tetragonal BAl4As4Sb (I-4m2, no. 119), +3% shear strain between [100] and [001] / DFT (LDA) / theoretical band gap Eg 0.40 eV
Ga5N2As2Sb (R3m), +2% biaxial strain in the (0001) plane / DFT (r2SCAN) / theoretical band gap Eg 0.00 eV
monoclinic HgCN2 (P21/c, no. 14), +2.4% uniaxial strain along [001] / rVV10 / theoretical band gap Eg 1.62 eV
cubic SnInNb6 (Pm-3, no. 200) / hybrid DFT (HSE06) / theoretical band gap Eg 0.00 eV
tetragonal AuPdTi (I4mm, no. 107), -1.5% biaxial strain in the (110) plane, other dimensions held / hybrid DFT (HSE06) / theoretical band gap Eg 0.00 eV
A15 CoV3 / SCAN / theoretical band gap Eg 0.00 eV
trigonal AlIn2NAs2 (P3m1, no. 156) / HSEsol / theoretical band gap Eg 0.00 eV
rhombohedral Ga7As6Sb (R3m, no. 160) / r²SCAN+D3(BJ)-ATM (remark: doubtful: the gap is so narrow that the bands may be crossed or inverted) / theoretical band gap Eg 0.07 eV
hexagonal RbC (P-62m, no. 189) / DFT (r2SCAN) / theoretical band gap Eg 3.80 eV
HgInPSe (R3m) / HSEsol / theoretical band gap Eg 0.62 eV
hexagonal Ni2Y2GeSi (P-6m2, no. 187) / MGGAC / theoretical band gap Eg 0.00 eV
tetragonal AlBAs2 (P-4m2, no. 115), +1% biaxial strain in the (001) plane, other dimensions held / AM05 / theoretical band gap Eg 0.64 eV
orthorhombic PdCs2F3Cl (Amm2, no. 38) / HISS / theoretical band gap Eg 5.05 eV
trigonal MgO (P3m1, no. 156) / M08-HX / theoretical band gap Eg 8.06 eV [measured: MgO (magnesia, Fm-3m): band gap = 7.8 eV]
tetragonal Au4Rh5 (I4/mmm, no. 139) / PBEsol+DMFT / theoretical band gap Eg 0.00 eV
Cd3Sc3Bi3SeS2 (Cm) / hybrid DFT (HSE06) / theoretical band gap Eg 0.68 eV
monoclinic TiTaHfSi6 (P2, no. 3) / hybrid DFT (HSE06) / theoretical band gap Eg 0.00 eV
Ti2PdAl3 (R-3m) / HISS / theoretical band gap Eg 0.00 eV
monoclinic MoSnTe4 (Cm, no. 8) / HISS+SOC / theoretical band gap Eg 0.00 eV
tetragonal Lu2Ba3S6 (I4/mmm, no. 139) / DFT-PBEsol / theoretical band gap Eg 1.44 eV
orthorhombic Ag2Au2Mg4SrBa (Amm2, no. 38) / SCAN+rVV10 / theoretical band gap Eg 0.00 eV
VCuNi (P-6m2), on the lattice of VPtNi / hybrid DFT (HSE06) / theoretical band gap Eg 0.00 eV
trigonal In4AsSb3 (P3m1, no. 156) / hybrid DFT (HSE06) / theoretical band gap Eg 0.00 eV
tetragonal LaOBr (P4/nmm, no. 129) / hybrid DFT (HSE06) (remark: doubtful: it relaxed to a cell whose proportions differ from the given one's by over 8%) / theoretical band gap Eg 5.49 eV [measured: band gap = 5.35 eV (powder, diffuse reflectance)]